DFT results

Hf2GeSiO8 (space group I-4, no. 82) by MACE-MPA-0 (machine-learned potential) → shear modulus (Hill average) 96.50 GPa, Young's modulus (Hill average) 253.0 GPa, elastic constant C11 411.2 GPa, elastic constant C12 168.1 GPa, elastic constant C13 140.2 GPa, elastic constant C33 312.2 GPa
Zn7S6Se (space group Imm2, no. 44) by MACE-MPA-0 (machine-learned potential) → shear modulus (Hill average) 30.45 GPa, Young's modulus (Hill average) 79.59 GPa, Poisson's ratio (Hill average) 0.307, longitudinal speed of sound in a polycrystal 5.112 km/s, transverse speed of sound in a polycrystal 2.699 km/s, elastic Debye temperature 327.2 K
BN (space group P63/mmc, no. 194) by rVV10 → shear modulus (Hill average) 89.92 GPa, Young's modulus (Hill average) 220.6 GPa, elastic constant C11 859.1 GPa, elastic constant C12 189.7 GPa, elastic constant C13 -3.06 GPa; vs expt.: Young's modulus = 33.73 GPa (α, ceramic, 298 K, hot-pressed, perpendicular to pressing direction), C11 = 788 GPa (hexagonal layered, Brillouin scattering), C12 = 150 GPa (hexagonal); BN (cubic, F-43m): shear modulus = 405 GPa (polycrystal, 298 K, binderless sintered, grain size 2-12 um)
Ca2AsH (space group P4/mmm) by PBE → shear modulus (Hill average) 30.87 GPa, Young's modulus (Hill average) 74.73 GPa, elastic constant C11 90.30 GPa, elastic constant C12 33.96 GPa, elastic constant C13 8.57 GPa, elastic constant C33 104.7 GPa
marcasite-type FeSe2 by PBE → shear modulus (Hill average) 90.37 GPa, Young's modulus (Hill average) 215.2 GPa, Poisson's ratio (Hill average) 0.191, longitudinal speed of sound in a polycrystal 5.812 km/s, transverse speed of sound in a polycrystal 3.594 km/s
PbSi5C6 (space group P3m1, no. 156) by SevenNet-l3i5+D3(BJ) (machine-learned potential) → shear modulus (Hill average) 101.1 GPa, Young's modulus (Hill average) 259.9 GPa, elastic constant C11 353.9 GPa, elastic constant C12 142.6 GPa, elastic constant C13 110.7 GPa, elastic constant C33 375.0 GPa
Hf3S4Se2 (space group P3m1, no. 156) by PET-MAD-S 1.6+D3(BJ) (machine-learned potential) → shear modulus (Hill average) 19.10 GPa, Young's modulus (Hill average) 47.60 GPa, energy relative to the P-3m1 order with 33% unlike pairs -0.248 meV/atom
zinc-blende SiGe (space group F-43m) by GFN1-xTB (tight binding) → shear modulus (Hill average) 39.32 GPa, Young's modulus (Hill average) 100.7 GPa, energy relative to the R3 structure -131.7 meV/atom, Poisson's ratio (Hill average) 0.280, Vickers hardness (empirical estimate) 5.937 GPa
RhCo2Ni (space group P3m1, no. 156) by PET-OMat-S (machine-learned potential) → shear modulus (Hill average) 98.36 GPa, Young's modulus (Hill average) 252.3 GPa, elastic constant C11 341.6 GPa, elastic constant C12 129.7 GPa, elastic constant C13 108.4 GPa, elastic constant C33 363.4 GPa
rock-salt TiC (space group Fm-3m, no. 225) by PET-OMAD-S (machine-learned potential) → shear modulus (Hill average) 157.2 GPa, Young's modulus (Hill average) 396.6 GPa, elastic constant C11 543.1 GPa, elastic constant C12 143.8 GPa, elastic constant C44 133.9 GPa, Poisson's ratio (Hill average) 0.261; vs expt.: shear modulus = 193.1 GPa, Young's modulus = 450 GPa, C11 = 500 GPa (NaCl structure), C12 = 113 GPa (cubic, single crystal, 298 K), C44 = 175 GPa, Poisson's ratio = 0.187
anti-Ruddlesden-Popper Sr4Sb2O (space group I4/mmm, no. 139) by PBE → shear modulus (Hill average) 27.65 GPa, Young's modulus (Hill average) 67.81 GPa, elastic constant C11 85.87 GPa, elastic constant C12 19.73 GPa, elastic constant C13 22.22 GPa
LaSc4InN6 (space group C2/m, no. 12) by PET-OMAD-S (machine-learned potential) → shear modulus (Hill average) 86.58 GPa, Young's modulus (Hill average) 220.1 GPa, Poisson's ratio (Hill average) 0.271, longitudinal speed of sound in a polycrystal 6.948 km/s, transverse speed of sound in a polycrystal 3.895 km/s, elastic Debye temperature 555.4 K